{"compound": "CuSiO3·H2O dioptase", "method": "rVV10", "lattice constant a [Å]": 14.749, "lattice constant c [Å]": 7.836, "measured": "a = 14.61, c = 7.8 Å (dioptase (phenacite type))"}
{"compound": "perovskite erbium ferrite", "method": "LDA", "lattice constant a [Å]": 5.429, "lattice constant b [Å]": 7.163, "lattice constant c [Å]": 4.939, "measured": "a = 5.582, b = 7.591, c = 5.263 Å (diffraction, on the paper's own axes)"}
{"compound": "zircon terbium orthovanadate", "method": "rev-vdW-DF2", "lattice constant a [Å]": 7.172, "lattice constant c [Å]": 6.304, "measured": "a = 7.183, c = 6.331 Å (tetragonal zircon, diffraction)"}
{"compound": "alpha-aluminum trihydride", "method": "revPBE", "lattice constant a [Å]": 4.619, "lattice constant c [Å]": 11.903, "measured": "a = 4.449, c = 11.804 Å (α)"}
{"compound": "B11 ZrAg", "space_group": "P4/nmm", "method": "PBE", "lattice constant a [Å]": 3.495, "lattice constant c [Å]": 6.643, "measured": "a = 3.468, c = 6.603 Å (diffraction)"}
{"compound": "half-Heusler lithium zinc phosphide", "method": "PBE0", "lattice constant a [Å]": 5.725, "measured": "a = 5.765 Å"}
{"compound": "LuCoC2", "space_group": "Amm2", "method": "r2SCAN", "lattice constant a [Å]": 3.446, "lattice constant b [Å]": 4.444, "lattice constant c [Å]": 5.915, "measured": "a = 3.423, b = 4.489, c = 5.992 Å (orthorhombic CeNiC2-type, 298 K, Amm2 setting, single crystal XRD, on the paper's own axes)"}
{"compound": "HfAg", "space_group": "P4/nmm", "method": "rev-vdW-DF2", "lattice constant a [Å]": 3.416, "lattice constant c [Å]": 6.576}
{"compound": "K2Au2SnS4", "space_group": "P-1", "method": "PBE0", "remark": "it relaxed far from the starting structure", "lattice constant a [Å]": 7.910, "lattice constant b [Å]": 10.053, "lattice constant c [Å]": 10.693, "cell angle α [degrees]": 57.75, "cell angle β [degrees]": 67.16, "cell angle γ [degrees]": 54.16}
{"compound": "CsBiGeS4", "space_group": "P21/c", "method": "r2SCAN", "lattice constant a [Å]": 6.656, "lattice constant b [Å]": 6.985, "lattice constant c [Å]": 19.363, "cell angle β [degrees]": 111.79}
{"compound": "PbO", "space_group": "P4/nmm", "method": "revPBE", "remark": "it relaxed far from the starting structure", "lattice constant a [Å]": 4.098, "lattice constant c [Å]": 8.657, "measured": "a = 3.947 Å (litharge (red, α, B10 type))"}
{"compound": "cubic BaF2", "space_group": "Fm-3m", "method": "PBEsol", "lattice constant a [Å]": 6.137, "measured": "a = 6.187 Å (fluorite type)"}
{"compound": "tolbachite (copper dichloride)", "space_group": "C2/m", "method": "r2SCAN", "lattice constant a [Å]": 6.983, "lattice constant b [Å]": 3.301, "lattice constant c [Å]": 6.845, "cell angle β [degrees]": 119.57, "measured": "a = 6.799, b = 3.294, c = 6.772 Å (monoclinic layered, 2.55 K, neutron powder diffraction, on the paper's own axes)"}
{"compound": "monoclinic CaSi2O5", "method": "B3LYP", "lattice constant a [Å]": 6.426, "lattice constant b [Å]": 8.436, "lattice constant c [Å]": 6.617, "cell angle β [degrees]": 113.82, "measured": "a = 6.342 Å (single crystal, single-crystal X-ray diffraction at room pressure, on the paper's own axes)"}
{"compound": "LiCrGe2O6", "space_group": "P21/c", "method": "r²SCAN+rVV10", "lattice constant a [Å]": 9.514, "lattice constant b [Å]": 8.687, "lattice constant c [Å]": 5.309, "cell angle β [degrees]": 103.04, "measured": "a = 9.792, b = 8.715, c = 5.335 Å (monoclinic pyroxene, low-temperature, 2 K, neutron powder diffraction, on the paper's own axes)"}
{"compound": "half-Heusler HfCoSb", "space_group": "F-43m", "method": "optB86b-vdW", "lattice constant a [Å]": 6.025, "measured": "a = 6.04 Å"}